Benchmark for PdCr(NH3)4O4 (I41/amd)

### Volume
| source | value | notes |
|---|---|---|
| r2SCAN+rVV10 | 9.06 Å³/atom | calculated |
| measured | 9.30 Å³/atom | diffraction |